Simulation summary

compound  space group  method  remark  result  expt.
rhombohedral Ca3GeN3  R-3  r2SCAN meta-GGA  -  lowest optical phonon at the zone centre (negative if imaginary) 143.5 cm⁻¹; mean lattice thermal conductivity at 300 K 6.981 W/(m K); lattice thermal conductivity across the c axis at 300 K 7.262 W/(m K); lattice thermal conductivity along the c axis at 300 K 6.418 W/(m K); mean lattice thermal conductivity at 300 K with a single isotope of each element 7.055 W/(m K)  -
rhombohedral Sc2N  R-3m  HSEsol  -  density of states within about 0.2 eV of the Fermi level 0.552 states/eV per atom; mean Fermi velocity 3.748 10⁵ m/s; shear modulus (Hill average) 64.84 GPa; Young's modulus (Hill average) 163.4 GPa; elastic constant C11 273.4 GPa; elastic constant C12 70.36 GPa  -
orthorhombic ordered CaSe0.8Te0.2  Immm  HSE06 hybrid DFT  without LO-TO splitting  top optical phonon 241 cm-1  -
wolframite-type scandium niobate  P2/c  DFT (PBEsol)  -  calculated band gap 3.54 eV  optical gap = 4.8 eV (from a fit with excitons, not a Tauc plot, at room temperature, by diffuse reflectance, on a powder)
rhombohedral AuKCl2  R-3m  DD-RSH-CAM  -  calculated band gap 7.54 eV  -
hexagonal YHBr2  P63/mmc  r2SCAN+D3(BJ)  -  calculated smallest direct gap 4.154 eV  -
Ni3Mg2Si Laves phase  -  DFT (PBEsol)  -  elastic constant C33 287.0 GPa; elastic constant C44 70.05 GPa; Poisson's ratio (Hill average) 0.256; longitudinal speed of sound in a polycrystal 6.736 km/s; transverse speed of sound in a polycrystal 3.855 km/s; elastic Debye temperature 544.1 K  -
cubic ZnCdCs2F6  Fm-3m  GAM  -  energy of formation -2.58 eV/atom  -